Simulation summary

cotunnite (PbCl2) in Pnma, (110) surface, 7.2 Å film
functional: r²SCAN
calculated direct band gap: 3.987 eV
lab value: PbCl2 (Pnma): band gap = 4.86 eV (probably a direct gap, at an unstated temperature, from optical spectra, on microcrystals embedded in NaCl)

SnLiBr3 in #161
functional: GW (G0W0@r2SCAN)
calculated direct band gap: 4.208 eV

InSiO3 in P-31m, (11-20) surface, 9.5 Å film
functional: LDA
calculated direct band gap: 2.276 eV

CBiO3 in R-3m, sheet, 2 layers
functional: r2SCAN+D3(BJ)
calculated direct band gap: 2.569 eV

scheelite scandium vanadate
functional: HISS
calculated direct band gap: 4.848 eV
lab value: ScVO4 (I41/amd): optical gap = 3.49 eV (77 K, lowest band of the luminescence excitation spectrum)

Ga4BP4Sb, (11-20) film, about 8 Å thick (on the ordered crystal's own axes), with As for the outermost P
functional: r²SCAN
calculated direct band gap: 0.830 eV

(100)-oriented SnGe2 surface in #119, 6.3 Å film, hydrogen-capped
functional: HSE06
calculated direct band gap: 1.365 eV

astatine in #64, 2D slab, 1 layer
functional: PBEsol+D3(BJ)
calculated direct band gap: 0.753 eV

(11-20)-oriented AlSiCN surface in #156, 6.2 Å film
functional: HSEsol
calculated direct band gap: 3.406 eV

HgSnSe in P3m1, (11-20) surface, 8.3 Å film
functional: HSE06
calculated direct band gap: 1.727 eV

(10-11)-oriented indium(III) telluride surface in #167, 9.2 Å film
functional: HSEsol
calculated direct band gap: 1.123 eV
lab value: bulk In2Te3 (F-43m): smallest direct gap = 1.14 eV (298 K)

(001)-oriented magnesium orthosilicate surface in #70, 13.5 Å film
functional: r²SCAN
calculated direct band gap: 4.152 eV
lab value: bulk Mg2SiO4 (Pnma): optical gap = 8.4 eV (optical absorption and reflectivity)

(100)-oriented SrGeV2O8 surface in #12, 8.4 Å film
functional: r²SCAN
calculated direct band gap: 1.481 eV

(110)-oriented ordered Cd0.5Zn0.5S surface in #31, 3.4 Å film
functional: r2SCAN+rVV10+SOC
calculated direct band gap: 2.756 eV

(11-20)-oriented ordered In0.6Ga0.4As0.4Sb0.6 surface in #160, 4.4 Å film
functional: HISS
calculated direct band gap: 2.251 eV

Bi2Sb4Se4Te5 in #8, 2D slab, 2 layers
functional: HSE06+D3(BJ)
calculated direct band gap: 0.521 eV